In the lab, unstrained Cs2PdI6 (I4/mmm) shows a = 8.987, c = 9.24 Å (single crystal, single-crystal X-ray diffraction). Cs2PdI6 (I4/mmm) (+1% biaxial strain in the (001) plane) was studied in GGA-PBEsol, where its unit-cell edge length a equals 8.954 Å, its c lattice constant equals 8.952 Å, its density equals 5.246 g/cm^3, its avg. NN distance r_NN equals 2.975 Å, its shortest I–neighbor distance in the first coordination shell equals 2.633 Å and its maximum distance from I to its first-shell neighbors equals 3.029 Å.

Within GGA-PBEsol, monoclinic ordered ScGa0.5Al0.5O3 (Cm, #8) (-0.5% [100] uniaxial strain) is found to have a calculated min. direct gap of 3.856 eV.

orthorhombic Ag3Cu2GaNi2 (Pmmm, #47) (pressure: 9 GPa) was studied in GGA-PBEsol, where its V/N equals 13 Å³ per atom.

Within PBE+D3(BJ), tetragonal BaLi4N2 (I41/amd, #141) is found to have a m_h* (harmonic average over directions) of 1.986 m₀.

Within r²SCAN, an atomically thin sheet of ordered In0.5Ga0.5O (remark: doubtful) is found to have an electron affinity of 5.4 eV.

Experimentally, Fe3Se4 (C2/m) has a band gap of 0 eV (metallic, no gap). Within LDA, monoclinic triiron tetraselenide (Fe3Se4) (C2/m, #12) (non-spin-polarized) is found to have a calculated bandgap energy of 0.0 eV.

Within optB86b-vdW, hexagonal ordered Ta0.25Nb0.75N (P-6m2, #187) (+1.5% [0001] uniaxial strain) (remark: doubtful) is found to have a density of states within about 0.2 eV of the Fermi energy of 0.071 states/eV per atom.

In experiments on C (diamond II, Fd-3m), the band gap is 5.47 eV. C (R-3m) (started as R-3m (form 2)) was studied in rVV10, where its calculated bandgap energy equals 0.0 eV.